Crystal & Space group & Method & Atomic volume [Å³ per atom] & expt. \\
\hline
KYS2 & No. 166 & r2SCAN meta-GGA & 25.9 & volume 25.54 Å³/atom (293 K, diffraction) \\